{"formula": "orthorhombic AlB₄N₃P₂", "sg": "Imm2", "xc": "optB88-vdW", "cell volume per atom [Å³/atom]": 9.4}
{"formula": "trigonal SrCa₂P₂ (strontium calcium phosphide)", "sg": "P3̄m1", "xc": "DFT (PBEsol)", "directionally averaged hole effective mass (harmonic mean) [mₑ]": 0.678, "arithmetic mean of the Voigt and Reuss shear moduli [GPa]": 23.83, "isotropic Young's modulus in the Voigt–Reuss–Hill (VRH) scheme [GPa]": 60.46, "c11 [GPa]": 79.76, "c12 [GPa]": 36.20}
{"formula": "tetragonal Ca₂H₂BrI", "sg": "P4mm", "xc": "HSE06 hybrid DFT", "bulk modulus K [GPa]": 12}
{"formula": "K2ZnCdSTe2", "sg": "Cm", "xc": "DFT (PBEsol)", "formation energy from the elements [eV atom⁻¹]": -0.78}
{"formula": "orthorhombic intermetallic Nb₂Ru₅Ir", "sg": "Amm2", "xc": "DFT (PBEsol)", "remark": "without LO-TO splitting", "top zone-centre optical mode [cm⁻¹]": 222}
{"formula": "trigonal MoZrCN", "sg": "P31m", "xc": "DFT (PBEsol)", "cell volume per atom [Å³/atom]": 11.9}
{"formula": "orthorhombic intermetallic LaYPt₂", "sg": "Amm2", "case": "+0.8% biaxial strain in the (001) plane", "xc": "r²SCAN+SOC", "density of electronic states g(E) within roughly 0.2 eV on either side of the Fermi level [states/eV per atom]": 0.641, "average Fermi velocity [10⁵ m/s]": 4.614, "energy relative to the unstrained structure [meV atom⁻¹]": 1.146, "average in-plane stress (tensile positive) [GPa]": 0.982}
{"formula": "L12 ZrIr3", "sg": "Pm-3m", "xc": "DFT-LDA", "calculated band-gap energy [eV]": 0.00}
{"formula": "orthorhombic CdHg₂Zn₂Te₅ (cadmium mercury zinc telluride)", "sg": "Imm2", "xc": "DFT (PBEsol)", "formation energy from the elements [eV atom⁻¹]": -0.28}
{"formula": "tetragonal intermetallic PtAu₂", "sg": "I4/mmm", "xc": "PET-MAD-S 1.6 (machine-learned potential)", "cell volume per atom [Å³/atom]": 16.9}
{"formula": "monoclinic IrCdRbI₄Cl₂", "sg": "C2", "xc": "r2SCAN meta-GGA", "maximum zone-centre phonon frequency ω_max of the modelled cell [cm⁻¹]": 304.1}
{"formula": "orthorhombic intermetallic Nb₄Pt", "sg": "Fmmm", "xc": "PET-MAD-S 1.6 (machine-learned potential)", "maximum zone-centre phonon frequency ω_max of the modelled cell [cm⁻¹]": 237.7}
{"formula": "trigonal TaNb₃VN₅ (tantalum niobium vanadium nitride)", "sg": "P3m1", "xc": "DFT (PBEsol)", "remark": "doubtful", "phonon-limited basal-plane resistivity at 300 K [μΩ-cm]": 29.88, "phonon contribution to the c-axis resistivity at 300 K [μΩ-cm]": 65.16, "e-ph coupling constant": 0.107, "average distance an electron travels between collisions at 300 K [nm]": 21.07}
{"formula": "tetragonal GaGe₂Sb", "sg": "I4̄2d", "case": "at 3 GPa", "xc": "r2SCAN meta-GGA", "cell volume per atom [Å³/atom]": 24.8}
{"formula": "monoclinic Al₂Cu₂SeS₃", "sg": "C2", "case": "+1% uniaxial strain along [010]", "xc": "r2SCAN meta-GGA", "cell volume per atom [Å³/atom]": 19.2}
{"formula": "orthorhombic intermetallic Mg₃Cu₂Zn", "sg": "Cmmm", "xc": "r²SCAN+SOC", "density of electronic states g(E) within roughly 0.2 eV on either side of the Fermi level [states/eV per atom]": 0.271}
{"formula": "tetragonal intermetallic Mo₂IrRh", "sg": "I4/mmm", "xc": "r2SCAN meta-GGA", "phonon-limited basal-plane resistivity at 300 K [μΩ-cm]": 7.245, "phonon contribution to the c-axis resistivity at 300 K [μΩ-cm]": 7.497, "e-ph coupling constant": 0.380, "average distance an electron travels between collisions at 300 K [nm]": 12.76}
{"formula": "tetragonal ZnCdOS", "sg": "P4/nmm", "xc": "HSE06 hybrid DFT", "lowest Γ-point phonon frequency excluding acoustic modes (imaginary reported as negative) [cm⁻¹]": -227.0}
{"formula": "tetragonal RbN₃ (rubidium nitride)", "sg": "P4/mmm", "xc": "SevenNet-l3i5+D3(BJ) (machine-learned potential)", "c44 [GPa]": 2.87, "Poisson's ratio (Voigt–Reuss–Hill average)": 0.357}
{"formula": "monoclinic Ba₆Sn₂PbGe₃ (barium tin lead germanide)", "sg": "C2", "xc": "PET-OMat-S (machine-learned potential)", "transverse wave speed cT in a polycrystalline solid [km s⁻¹]": 1.630, "ΘD (elastic) [K]": 160.7}
{"formula": "monoclinic BaGaNbO₅ (barium gallium niobium oxide)", "sg": "C2/c", "xc": "r2SCAN meta-GGA", "cell volume per atom [Å³/atom]": 14.5}
{"formula": "α-PbO2-type GeO₂", "case": "+1.5% shear strain between [010] and [100]", "xc": "r2SCAN meta-GGA", "remark": "without LO-TO splitting", "top zone-centre optical mode [cm⁻¹]": 822, "observed": "unstrained GeO2 (rutile, P42/mnm): highest zone-centre phonon 870 cm⁻¹ (single crystal, nonpolarized backscattering Raman)"}
{"formula": "CdTe (cadmium telluride)", "case": "+1.6% uniaxial strain along [110], other dimensions held", "xc": "MS2", "calculated band-gap energy [eV]": 0.93, "observed": "unstrained CdTe (F-43m): band gap 1.49 eV (300 K)"}
{"formula": "tetragonal Cu₂AuAsTe₄", "sg": "I4̄2m", "case": "on the lattice of AgCu2AsTe4", "xc": "PBEsol+D3", "density of electronic states g(E) within roughly 0.2 eV on either side of the Fermi level [states/eV per atom]": 0.362}